DFT results

Calculations on CuTi (space group P$\bar{6}$m2) (under an applied pressure of 1.5 GPa) with GGA-PBEsol yield an atomic volume of 13.6 Å³/atom. In the lab, CuTi (P4/mmm) at ambient pressure shows a volume of 14.08 Å³/atom (diffraction).
Calculations on lithium manganese silicate (space group Fmm2) with PBEsol+U yield a total magnetic moment per atom of 0.00 μB per atom.
With GGA-PBEsol, we obtain for SrCaRu2O6 (space group I-42m) (+3% biaxial strain in the (001) plane) (remark: doubtful) a total magnetic moment per atom of 0.00 μB per atom.
With GGA-PBEsol, we obtain for PZT 50/50 (space group P4/mmm) (remark: doubtful) an electron band mass of 0.74 mₑ.
With DFT-LDA, we obtain for HgTm (space group Pm$\bar{3}$m) (remark: without LO-TO splitting) a maximum zone-center phonon frequency (no LO-TO splitting) of 92 1/cm.
With LAK, we obtain for Cd$_{2}$EuNa (space group P4/mmm) a total magnetic moment per atom of 1.96 μB per atom.
With r²SCAN, we obtain for zinc-blende CdTe (space group F-43m) a modulus of rigidity (Hill average) of 14.43 GPa, a Young's modulus (Voigt–Reuss–Hill average) of 38.74 GPa, a single-crystal elastic constant C11 of 52.48 GPa, a single-crystal elastic constant C12 of 35.29 GPa and a single-crystal elastic constant C44 of 20.40 GPa. Experimentally, it has a shear modulus of 14.2 GPa, a Young's modulus of 38.4 GPa, a C11 of 53.8 GPa (zinc blende, 298 K), a C12 of 36.5 GPa (cubic, single crystal, 300 K, ultrasonic or resonance frequency) and a C44 of 19.6 GPa (zinc blende).
With r²SCAN, we obtain for MoWO$_{6}$ (space group Cmm2) (remark: doubtful) a harmonic mean of the directional hole effective masses of 1.664 mₑ.
Calculations on orthorhombic ZnB4Ge (space group #47) with GGA-PBEsol yield a calculated density of 5.288 g/cm³, an average nearest-neighbor distance of 1.996 Å, a unit-cell edge length a of 3.050 Å, a cell length b of 3.537 Å, a c lattice constant of 5.277 Å and an average nearest-neighbor distance at the 12-coordinate Ge site of 2.500 Å.
Calculations on MoHfO$_{5}$ (space group C2/m) with GGA-PBE yield an atomic volume of 14.7 Å³/atom.
Calculations on BrF3 (space group Cmc21) (+2% uniaxial strain along [001]) with DFT-LDA yield a calculated direct band gap of 2.249 eV.
With PET-OMat-S (machine-learned potential), we obtain for MgCd2HgTe4 (space group Pm) an atomic volume of 36.0 Å³/atom.